Computed values

W5Nb2 (R-3m) | r2SCAN | resistivity ρ at 300 K 4.7 uOhm cm
Y2Sc6O (Fm-3m) | PBEsol (remark: doubtful) | resistivity ρ at 300 K 102.7 uOhm cm
CuAuMg4 (I422) | PBEsol | resistivity ρ at 300 K 5.5 uOhm cm
Ga5HfSc2 (I4mm) | r2SCAN | resistivity ρ at 300 K 43.5 uOhm cm
RuO2 (P42/mnm) | PBEsol | resistivity ρ at 300 K 39.2 uOhm cm; vs experimental value: resistivity = 28 μΩ cm (295 K)
ZrHfN2 (P6_3/mmc) | r2SCAN (remark: doubtful) | resistivity ρ at 300 K 38.4 uOhm cm
PtVNb6 (Pm-3) | PBEsol | resistivity ρ at 300 K 90.5 uOhm cm
InSr3O (Pm-3m), (001)-plane biaxial strain: +2%, cell clamped out of plane | PBEsol | resistivity ρ at 300 K 92.0 uOhm cm
RuTa3 (Fm-3m) | PBEsol | resistivity ρ at 300 K 8.5 uOhm cm
CaCu2Ga3 (P6/mmm) | r2SCAN | resistivity ρ at 300 K 10.7 uOhm cm
ZnRu3V2 (P4/mmm) | r2SCAN | resistivity ρ at 300 K 35.5 uOhm cm
AlLuSi2 (P-3m1) | r2SCAN | resistivity ρ at 300 K 23.7 uOhm cm